First-principles data

[PBEsol+SOC] TiRu6Al (#25): density of states within about 0.2 eV of the Fermi level = 0.960 states/eV per atom
[MS-PBEl] Sn2Si2CGe3 (Cmm2), +4.5% shear strain between [001] and [010]: density of states within about 0.2 eV of the Fermi level = 0.148 states/eV per atom
[HSE06 hybrid DFT] MgZnGaAl2 (I4mm): density of states within about 0.2 eV of the Fermi level = 0.202 states/eV per atom
[DFT-LDA] Ag2HgSiO4 (#82): volume = 13 Å³ per atom
[PET-OMat-S (machine-learned potential)] TaRuFeIn (#216): formation energy = -0.1 eV per atom
[r2SCAN meta-GGA] Ag3AsO3 (#161), (0001) biaxial strain, ε∥ = +1.5%, ε⊥ = 0: electron effective mass = 1.09 electron masses
[rVV10] C20H17N3O3 (#1), at p = 1.5 GPa: lattice constant a = 5.242 Å, lattice constant b = 8.795 Å, lattice constant c = 9.137 Å, density = 1.532 g/cm³, mean distance to the nearest neighbour = 1.145 Å, shortest distance from C to its first shell of neighbours = 1.086 Å; vs experiment: C20H17N3O3 (P1): a = 5.707, b = 8.886, c = 9.503 Å (single crystal, 293 K, single-crystal X-ray diffraction, on the paper's own axes)
[vdW-DF-cx] Ba4Bi2S (#139): volume = 43 Å³ per atom
[GGA-PBEsol] Nb2Mn3Pt (#194): volume = 13 Å³ per atom
[PET-OMAD-S (machine-learned potential)] YCuSnS3 (P21/m), -1.5% biaxial strain in the (001) plane: volume = 20 Å³ per atom
[GGA-PBEsol] Al2SSeTe (#1), P1-ordered, unlike-pair fraction 62% (remark: doubtful: it relaxed to a cell whose proportions differ from the given one's by over 8%): mean electronic relative permittivity = 6.614, onset of strong absorption (10 per μm) = 2.921 eV, reflectance at 589 nm = 25.75 %, refractive index at 589 nm = 3.060, extinction coefficient at 589 nm = 0.047, refractive index at 193 nm = 1.875
[r2SCAN meta-GGA] Co2IrPd (P21/m): magnetic moment = 1.2 μB per atom
[GGA-PBEsol] NaScTe2 (P63/mmc): elastic Debye temperature = 204.8 K
[PET-OMat-S (machine-learned potential)] W2IrPtNi2 (#99): bulk modulus = 255 GPa
[GGA-PBEsol] Cd4ZnHgS6 (#1): hole mass (harmonic mean over directions) = 0.245 m_e
[r2SCAN+D3(BJ)] C5H5N3O (P-1): volume = 9 Å³ per atom; vs experiment: volume = 9.62 Å³/atom (122 K, diffraction)